Experiment gives HfIr3 (Pm-3m) a volume of 15.23 Å³/atom (diffraction). Within LDA, Cu3Au-type HfIr3 is found to have a cell volume per atom of 14.8 Å³ per atom.
ZrCuAg (P4/nmm) (on the lattice of ZrPdAg) was studied in r²SCAN, where its ρλ figure of merit for c-axis transport equals 15.95 10⁻¹⁶ Ω m².
Sc2SiGe (Amm2) (+3.38% shear strain between [010] and [001]) was studied in N12-SX, where its calculated energy band gap equals 0.00 eV.
Within HSE06, ZrSi2C3 (No. 44) is found to have a calculated energy band gap of 1.12 eV.
TiMo2Pt2Al3 intermetallic (No. 99) was studied in GGA-PBEsol, where its mean density of states in a window of roughly ±0.2 eV centred on E_F equals 0.592 states/eV per atom.
barium osmium bismuth oxide (Ba2OsBiO6) (No. 148) (at a pressure of 3 GPa) was studied in HISS (remark: not the ground state), where its net magnetization equals 0.30 Bohr magnetons per atom.
Within HISS, LaScSe2 (R3m) is found to have a calculated energy band gap of 0.00 eV.
Within r²SCAN, Rh5Zn intermetallic (No. 123) (under biaxial strain of +1.6% in the (001) plane) is found to have a cell volume per atom of 13.8 Å³ per atom.
Within GGA-PBEsol, Ba2Au3Si (Pmm2) is found to have a cell volume per atom of 26.7 Å³ per atom.
calcium lanthanum bismuth oxide (Ca2LaBiO6) (No. 12) (using the Ca2LaNbO6 cell parameters) was studied in r²SCAN, where its lowest zone-center optical phonon frequency (negative if imaginary) equals -84.33 cm^-1, its relative permittivity ε_r (electronic contribution, averaged over directions) equals 4.144 and its mean long-wavelength refractive index equals 2.036.
Within LDA, WVMoCr intermetallic (No. 99) is found to have a mean density of states in a window of roughly ±0.4 eV centred on E_F of 0.594 states/eV per atom.
lead lanthanum titanium oxide (PbLa2TiO6) (No. 14) was studied in r²SCAN, where its calculated minimum direct band gap equals 2.299 eV.
zinc titanium fluoride (ZnTiF6) (No. 225) (under biaxial strain of +3% in the (001) plane) was studied in r²SCAN, where its cell volume per atom equals 15.3 Å³ per atom.
Within HISS, W4MoAl intermetallic (No. 123) is found to have a cell volume per atom of 15.4 Å³ per atom.
Cs2PbCl5Br (I4mm) was studied in LDA, where its effective mass of electrons equals 0.41 mₑ.
ZrGe2 (P21/m) was studied in r²SCAN+SOC, where its mean density of states in a window of roughly ±0.4 eV centred on E_F equals 0.279 states/eV per atom.